First-principles data

Formula  Symmetry  Case  expt.  Method  Remark  Result
RuAl  Pm3̄m  no deviation from stoichiometry  -  PBEsol + transition-state theory with r2SCAN vibrations  the same calculation in r2SCAN missed its lab check on diffusion in compounds; uses lower magnetic states in which it wasn't relaxed; a lower path may exist  Arrhenius activation energy of the mass-transport diffusion coefficient of complete formula units (not a tracer coefficient) at 300 °C 5.02 eV; log10 of the mass-transport (not tracer) diffusion coefficient of whole formula units in cm²/s at 100 °C -67.8; log10 of the mass-transport (not tracer) diffusion coefficient of whole formula units in cm²/s at 300 °C -44.2; log10 of the mass-transport (not tracer) diffusion coefficient of whole formula units in cm²/s at 400 °C -37.6
surface reaction CH₃CH₂CHC_ads → CH₃CHCHC_ads + H_ads on single-crystal Ni(111)  -  -  -  rev-vdW-DF2  -  breaking C-H bond distance at the TS 1.50 Å; ν_imag of the transition state (magnitude, slab frozen) 941 1/cm; net Bader charge of the adsorbate at the transition state -0.50 e; zero-point energy correction to the forward activation energy -0.16 eV
the reaction SiBr3N(CH3)2* → N(CH3)2* + SiBr3* on Si-terminated tetragonal WSi2(112)  -  -  -  optB88-vdW//rev-vdW-DF2  not checked against measurements  reaction energy relative to isolated adsorbed species, without coadsorbate interactions -1.09 eV
B₂H₆ on Si(100)-(2×1) where every dimer carries one OH on one atom and one H on the other, the OH always on the same side of the row  -  molecular adsorption, coverage 0.85 nm⁻²  -  ωB97M-V//r2SCAN+rVV10  not checked against measurements  E_slab+ads − E_slab − E_ads,free -0.28 eV
bixbyite-type Y₂O₃(111) with 4.6 HCl per nm² adsorbed on the clean surface  -  surface area of 1.94 nm² per cell  -  r2SCAN+rVV10  a rebuilt layer, which a real surface needn't reach  Q_Bader (mean, before modification) of surface O that ends up bonded to 1 added H -1.46 e; mean QTAIM (Bader) atomic charge of surface O in the modified surface, 1 added H attached -1.37 e; average initial length of the O–Y back bonds left unbroken by the modification, for surface O atoms that bond to 1 added H 2.211 Å; d_bb(O–Y), mean over intact back bonds, after modification, surface O bonded to 1 added H 2.396 Å
Y₂Ni₂In  Cmmm  DFT-r2SCAN optimised structure, c_0 < a_0 < b_0  -  GGA-PBEsol  -  specific Sharvin conductance, (001) plane 0.510 ×10¹⁵ S/m²; specific Sharvin conductance, (100) plane 0.588 ×10¹⁵ S/m²; specific Sharvin conductance, (010) plane 0.292 ×10¹⁵ S/m²; specific Sharvin conductance, (110) plane 0.586 ×10¹⁵ S/m²; specific Sharvin conductance, (101) plane 0.628 ×10¹⁵ S/m²; specific Sharvin conductance, (011) plane 0.510 ×10¹⁵ S/m²
clean InAs (110)  -  reaction Ga(CH3)3(g) → Ga(CH3)2* + CH3* (dissociative adsorption; Ga(CH3)2 goes to the As atom and CH3 to the In atom) at two bonded surface atoms (bare In and bare As), A = 1.57 nm² per surface cell  -  HSE06-D3(BJ)//r2SCAN+rVV10  not checked against measurements  E_ads of the unreacted molecule (negative = bound) -1.19 eV; energy of the product relative to the separated reactants -1.36 eV
gas-phase dissociative electron attachment e⁻ + GaMe2(nPr) → GaMe(nPr) + CH3⁻  -  -  -  B2GP-PLYP-D3(BJ)//ωB97X-D3(BJ)  not checked against measurements  0 K thermochemical threshold energy 3.23 eV
amorphous Si3N4 with 4.3 NH2 and 4.3 NH per nm²  -  reaction N-H* + Hf(MeCp)2Me(OMe) → N-Hf(MeCp)2(OMe)* + CH4 (Hf(MeCp)2Me(OMe) = methoxo(methyl)bis(methylcyclopentadienyl)hafnium) at a full inhibitor layer of acetic acid (bound by AcOH + NH2* → C2H3O2* + NH3; 4.3 per nm²), 1.16 nm² cell  -  optB88-vdW//r2SCAN+rVV10  not checked against measurements; a spectator ligand has slipped on or left its metal; its edge-sharing tetrahedra may be unusually reactive; one patch of a glass that a learned potential made; the slab has a lower form  TS energy relative to separated reactants 1.50 eV; E_TS − E_IS, with the adsorbed state as initial state (IS) 2.61 eV; inhibitor-induced shift in transition-state energy (inhibited minus uninhibited surface, each at its best site) 1.65 eV; ΔE, separated reactants → adsorbed products 0.26 eV; overall energy change of reaction from isolated reactants to isolated products -0.59 eV
surface dissociation step CH₃C* + * → CH₂C* + H* on Ni/Si-terminated NiSi(111)  -  -  -  rev-vdW-DF2  this method missed its lab check  reaction barrier measured from the adsorbed reactant 0.89 eV
gas-phase dissociation MoCl3(PMe3)2 → MoCl3(PMe3) + PMe3  -  -  -  PBE0-D3(BJ)//ωB97X-D3(BJ)  not checked against measurements; a ground state's spin is unsure  BDE(0 K) 1.60 eV
amorphous In-Ga-Zn-O (In:Ga:Zn = 2:1:2)  -  O atom (bonded to 2 Ga and 1 Zn; 2.90 Å from the defect) at an O vacancy holding two H (charge +2; as one H on metal and a hydroxyl; the missing O was bonded to 1 In, 1 Ga and 2 Zn; nearest metals Zn at 1.8 Å, Zn at 2.0 Å, Ga at 2.2 Å, In at 2.9 Å and Zn at 3.3 Å)  -  r²SCAN  such values missed their lab check; a learned potential made the glass  nuclear quadrupole coupling constant C_Q of ¹⁷O 4.88 MHz; EFG asymmetry parameter η 0.32
single K atom on freestanding 1T-HfSe₂ monolayer with one Se vacancy in the top Se layer  -  -  -  HSE06+rVV10 on r2SCAN+rVV10 geometries  the same calculation in r2SCAN+rVV10 missed its lab check; a site away from the opening is lower  −ΔE_ads at the most stable site, relative to the free atom 2.37 eV; ΔE at the most stable site, relative to an adatom on the defect-free sheet 0.19 eV
Ce-doped antipolar orthorhombic Pbca HfO₂ with 3.12% of the cation sites occupied by Ce  -  fully relaxed Hf₃₁CeO₆₄ supercell, one special quasi-random structure  -  LDA  -  shortest pseudocubic lattice parameter 4.965 Å; middle pseudocubic lattice parameter 5.015 Å; longest pseudocubic axis 5.186 Å
Hf6PtAl2  P-62m  -  a = 7.905, c = 3.344 Å (polycrystal, X-ray powder diffraction)  r²SCAN  -  length of lattice vector a 7.919 Å; unit-cell edge length c 3.340 Å
Ta2N  P-31m  Co on Ta's site  -  r²SCAN  -  q_Bader(Co) 0.28 e; Co magnetic moment 1.88 μ_B; Ω_rel -3.2 Å3; closest Co-N contact 2.08 Å